| formula | space group | case | functional | remark | result | measured |
|---|---|---|---|---|---|---|
| InGa2Al2P5 | #119 | - | HSE | - | calculated E_gap 2.07 eV | - |
| rhombohedral BiFeO3 | - | - | HISS | doubtful: the k-points may have missed a band edge, or a crossing of bands | calculated E_gap 4.26 eV | - |
| LuSiO | R-3m | - | r²SCAN | - | calculated E_gap 0.88 eV | - |
| Ti2W3Ni | C2 | at 4 GPa | GGA-PBEsol | - | mean atomic volume 14.8 Å³ per atom | - |
| RhBi2 | #12 | - | GGA-PBEsol | without LO-TO splitting | highest phonon wavenumber at q = 0 (without LO–TO splitting) 196 cm⁻¹ | - |
| Ga2S3 | I41md | -1% uniaxial strain along [001] | r²SCAN | - | mean atomic volume 24.2 Å³ per atom | unstrained Ga2S3 (Cc): volume 21.34 Å³/atom (294 K, diffraction) |
| Ru3In2B2 | #65 | - | TM | - | mean atomic volume 13.0 Å³ per atom | - |
| Sr2TiSnO6 | #25 | - | r²SCAN | - | E_f -2.95 eV atom⁻¹ | - |
| Cu3BiTe4 | P-43m | - | r²SCAN | - | reflectivity at 589 nm 32.11 %; real refractive index (589 nm) 2.728; 589 nm extinction coefficient 1.474; real refractive index (193 nm) 1.371; 193 nm extinction coefficient 1.829 | - |
| CoPt4Ni8 | #12 | - | GGA-PBEsol | - | mean bond length between the Pt site and its 12 nearest neighbours 2.575 Å | - |
| BaAg2As2 | I4/mmm | +0.8% uniaxial strain along [001] | r²SCAN | - | DOS within ~0.2 eV of EF 0.347 states/eV per atom; E_strained − E_unstrained 0.250 meV per atom; axial stress under uniaxial loading (tensile positive) 0.397 GPa | - |
| Si | - | - | PET-OMat-S (machine-learned potential) | - | incompressibility 86 GPa | bulk modulus 100 GPa (cubic) |
| Ba2SrS3 | #164 | - | PET-OMAD-S (machine-learned potential) | - | mean atomic volume 30.1 Å³ per atom | - |
| AlLiF6 | #225 | - | RPA@r²SCAN | doubtful: a missing or small moment may come from starting with too little spin, or none | E_f -2.39 eV atom⁻¹ | - |
| Mg2TiVIr2Zn2 | #115 | - | r²SCAN | - | unit cell dimension a 4.360 Å; c lattice constant 6.177 Å; density 9.370 g/cc; mean distance to the closest neighbouring atom 2.652 Å | - |
| In12C2P3N | P1 | - | v2-sregTM | - | calculated E_gap 0.00 eV | - |